First-principles data

compound & symmetry & system & theory & remark & result & experiment \\
\hline
Al5P3Se3 & Pmm2 & neutral Al vacancy, site 2g at 0 0.34 0.01, Al-rich & r²SCAN & - & unrelaxed formation energy 4.63 eV & - \\
(100) monoclinic Ba$_3$Ga$_{10}$GeO$_{20}$ surface & C2/m, #12 & outermost layer 2 O, subsurface Ba & r²SCAN & - & outer atoms move out from slab middle (O) -0.43 Å & - \\
(100) cubic RhAs$_3$ surface & Im$\bar{3}$, #204 & outermost layer half a layer of As, subsurface As and Rh & r²SCAN & - & outer atoms move out from slab middle (As) -0.62 Å & - \\
orthorhombic BaAl$_4$O$_7$ & Pmn2$_1$, #31 & substitutional Si impurity at the Al site (Si$_\text{Al}$), 4b lattice site, (x, y, z) = (0.12, 0.68, 0.48), growth limit where this defect forms most easily & r2SCAN with HSE06 band edges & - & formation energy with Fermi level in mid gap -1.19 eV & - \\
tetragonal BaLa$_2$ZnS$_5$ & I4/mcm, #140 & substitutional Zr impurity at the La site (Zr$_\text{La}$) & r2SCAN with HSE06 band edges & further charges may be stable & transition level above valence band (+1/0) 1.65 eV; transition level below conduction band (+1/0) 0.68 eV & - \\
okayamalite (Ca$_2$SiB$_2$O$_7$) & - & substitutional P impurity at the Si site (P$_\text{Si}$) & HSE06 & further charges may be stable & transition level above valence band (+1/-1) 5.48 eV; transition level below conduction band (+1/-1) 2.24 eV; transition level above valence band (-1/-3) 6.87 eV; transition level below conduction band (-1/-3) 0.85 eV & - \\
Sr3Te2S & I4/mmm & S vacancy & r2SCAN+rVV10 with HSE06 band edges & further charges may be stable & transition level above valence band (+2/+1) 1.21 eV; transition level below conduction band (+2/+1) 1.29 eV; transition level above valence band (+1/0) 2.21 eV; transition level below conduction band (+1/0) 0.30 eV & - \\
orthorhombic CuAlSeS & I2$_1$2$_1$2$_1$, #24 & - & r2SCAN with HSE06 band edges & - & p type limit above valence band -0.13 eV; n type limit below conduction band 1.21 eV & - \\
(0001) rhombohedral Ca$_2$Pd$_3$In surface & R$\bar{3}$m, #166 & outermost layer half a layer of In, subsurface Ca & r²SCAN & - & tensile surface stress averaged over directions 2.1 N/m & - \\
wurtzite AlN & P6$_3$mc, #186 & Si–B complex (Si$_\text{Al}$–B$_\text{Al}$) & r²SCAN & - & lowest energy found relative to the nearest pair (charge +1, 4.37 Å apart) 0.01 eV & - \\
Ba3Mn2O8 & R-3m & - & r2SCAN+U & - & volume 15.6 Å³ per atom & volume 15.53 Å³/atom (295 K, diffraction) \\
monoclinic Mn$_4$SiO$_4$(TeO$_3$)Cl$_2$ & P2$_1$/m, #11 & - & r2SCAN+U+rVV10 & - & nearest neighbours (Si–O) 1.63 Å; nearest neighbours (O–Te) 1.90 Å; nearest neighbours (Mn–O) 2.04 Å; nearest neighbours (Mn–Cl) 2.40 Å & - \\
K3VO3S & P21/m & S on O's site, site 2e at 0.69 0.25 0.52 & r2SCAN with HSE06 band edges & further charges may be stable & unpaired electrons (charge +2) 0.00; unpaired electrons (charge +1) 1; unpaired electrons (charge 0) 0.00 & - \\
Rb₂ThF₆ (rubidium thorium fluoride) & P6̄2m & vacancy on the fluorine sublattice (VF), 3g site at (0.67, 0, 0.5) & HSE06 & further charges may be stable & transition level above valence band (+1/0) 7.27 eV; transition level below conduction band (+1/0) 1.45 eV; transition level above valence band (0/-1) 8.61 eV; transition level below conduction band (0/-1) 0.12 eV & - \\
C6H8Li2O4 & P-1 & (001) surface, ending in H over H and 2 H & r2SCAN+rVV10 & - & surface energy 0.07 J/m² & - \\
cubic YV$_2$Al$_{20}$ & Fd$\bar{3}$m, #227 & neutral Al vacancy (Vac$_\text{Al}$), Al-rich growth conditions, 16c site at fractional coordinates (0, 0, 0) & r²SCAN & - & unrelaxed formation energy 0.53 eV; change of net moment 0.0 μB & - \\